Calculated properties

With PBEsol+SOC, we obtain for a substitutional H impurity at the O site (H_O) (5-fold site) in Al2O7Rb2Sb2 in P-3m1, No. 164 (1/14 substitution) a calculated largest Eg near the Fermi energy of 1.959 eV and a calculated occupied-unoccupied gap of 0.461 eV. Calculations on a neutral P vacancy (V_P) (site 1 of 6) in Al5As2Ga3P6 in Pm, No. 6 (32-atom host supercell) with HSE (remark: doubtful: a hybrid seldom loses a moment, so this one has probably kept a false state from its start) yield a calculated largest Eg near the Fermi energy of 1.365 eV, a calculated occupied-unoccupied gap of 0.000 eV, a total magnetization of the cell of 0.000 μB and a maximum spin magnetic moment on a single atom of 0.000 μB. Calculations on a substitutional Ba impurity at the Y site (Ba_Y) (site 2 of 2) in CaO6Y2Zr in R3, No. 146 (1/8 substitution) with MGGAC yield a calculated largest Eg near the Fermi energy of 5.239 eV and a calculated occupied-unoccupied gap of 0.000 eV. With HISS, we obtain for a neutral Sn-on-Se antisite (next to 1 Sn and 2 Te) in a sheet of Sn2TeSe6 (27-atom cell) a calculated largest Eg near the Fermi energy of 1.519 eV and a calculated occupied-unoccupied gap of 1.519 eV. Calculations on Ba2IKO6 in R-3, No. 148 with r2SCAN+rVV10 yield a calculated largest Eg near the Fermi energy of 3.671 eV and a calculated occupied-unoccupied gap of 3.671 eV. With HISS+SOC, we obtain for Pb5SSe2Te2 in C2/m a calculated largest Eg near the Fermi energy of 0.235 eV and a calculated occupied-unoccupied gap of 0.235 eV. Calculations on Ti substituting for In (site 1 of 2) in In4Al3N7 in I-4m2 (25% Ti) with r²SCAN yield a calculated largest Eg near the Fermi energy of 1.607 eV and a calculated occupied-unoccupied gap of 0.000 eV. Calculations on a neutral O vacancy (V_O) (site 1 of 5) in O2Si in Cmc2_1, No. 36 (24-atom host supercell) with LAK yield a calculated largest Eg near the Fermi energy of 5.551 eV and a calculated occupied-unoccupied gap of 5.551 eV. In experiments on undoped O2Si (phase not stated), the band gap is 9.0 eV (indirect). With GGA-PBEsol, we obtain for a substitutional Si impurity at the P site (Si_P) in AgO7P2Sc in C2, No. 5 (1/6 substitution) a calculated largest Eg near the Fermi energy of 3.112 eV and a calculated occupied-unoccupied gap of 0.000 eV. With r²SCAN, we obtain for a substitutional Ga impurity at the Sn site (Ga_Sn) in Cd3O8Sn2Zn in Imm2, No. 44 (1/4 substitution) a calculated largest Eg near the Fermi energy of 0.987 eV and a calculated occupied-unoccupied gap of 0.000 eV. With HSE, we obtain for a neutral P vacancy (V_P) in F2KO2P in Pnma, No. 62 (24-atom host supercell) a calculated largest Eg near the Fermi energy of 3.720 eV, a calculated occupied-unoccupied gap of 3.720 eV, a total magnetization of the cell of 3 μB and a maximum spin magnetic moment on a single atom of 0.671 μB. Calculations on a substitutional Cl impurity at the Se site (Cl_Se) in BeSe2Zn in P-4m2, No. 115 (1/16 substitution) with HSE yield a calculated largest Eg near the Fermi energy of 3.178 eV and a calculated occupied-unoccupied gap of 0.000 eV. Calculations on a neutral Al vacancy (V_Al) in Al2Cs2O9P2 in P-1, No. 2 (45-atom host supercell) with HISS yield a calculated largest Eg near the Fermi energy of 3.071 eV, a calculated occupied-unoccupied gap of 0.693 eV, a total magnetization of the cell of 3 μB and a maximum spin magnetic moment on a single atom of 0.785 μB. With HSE, we obtain for TeZn in P6_422, No. 181 a calculated largest Eg near the Fermi energy of 1.277 eV and a calculated occupied-unoccupied gap of 1.277 eV. Experimentally, TeZn (phase not stated) has a band gap of 2.25 eV (direct, mainly room-temperature values). Calculations on Rh substituting for Ir in IrAlF6 in R-3 (1 in 4) with mBEEF yield a calculated largest Eg near the Fermi energy of 1.979 eV and a calculated occupied-unoccupied gap of 1.979 eV. With HISS, we obtain for a substitutional Re impurity at the Nb site (Re_Nb) in fergusonite GdNbO4 (1/4 substitution) (remark: doubtful) a calculated largest Eg near the Fermi energy of 3.149 eV. Measurements on undoped GdNbO4 (monoclinic fergusonite, C2/c) find a band gap of 4.93 eV (powder, UV-vis diffuse reflectance). Calculations on Ga substituting for Hg in Ag2HgSiS4 in Pmn21 (1 in 4) with WC yield a calculated largest Eg near the Fermi energy of 0.497 eV and a calculated occupied-unoccupied gap of 0.000 eV. Calculations on a neutral In vacancy (V_In) in AgGeInSe4 in I-4, No. 82 (35-atom host supercell) with GGA-PBEsol (remark: doubtful: this method may have relaxed the cell to another structure than the given one) yield a calculated largest Eg near the Fermi energy of 0.656 eV and a calculated occupied-unoccupied gap of 0.000 eV. Experimentally, undoped AgGeInSe4 (tetragonal) has a band gap of 1.58 eV. With HSE12, we obtain for K substituting for Cs in Cs2SnF6 in Fm-3m (25% K) a calculated largest Eg near the Fermi energy of 8.466 eV and a calculated occupied-unoccupied gap of 8.466 eV. With r²SCAN, we obtain for a substitutional P impurity at the O site (P_O) (4-fold site) in Cu2O5W in C2/m, No. 12 (1/20 substitution) a calculated largest Eg near the Fermi energy of 0.208 eV and a calculated occupied-unoccupied gap of 0.208 eV. Calculations on Ba2CdO6Te in Fm-3m, No. 225 with PBE0 yield a calculated largest Eg near the Fermi energy of 3.604 eV and a calculated occupied-unoccupied gap of 3.604 eV. In the lab, Ba2CdO6Te (I4/m) shows a band gap of 3.3 eV (powder, diffuse reflectance). With mBJ, we obtain for a neutral Al-on-In antisite (site 1 of 3) in In3GaAl2As6 in Cm (36-atom cell) a calculated largest Eg near the Fermi energy of 1.304 eV and a calculated occupied-unoccupied gap of 1.304 eV. With DD-RSH-CAM, we obtain for Bi4Sb2Se3Te6 in P3m1, No. 156 a calculated largest Eg near the Fermi energy of 0.512 eV and a calculated occupied-unoccupied gap of 0.512 eV. With MVS, we obtain for neutral antisite Pb on the Sn sublattice (Pb_Sn) in Mg2PbSe4Sn in Pmm2, No. 25 (32-atom host supercell) a calculated largest Eg near the Fermi energy of 1.080 eV and a calculated occupied-unoccupied gap of 1.080 eV.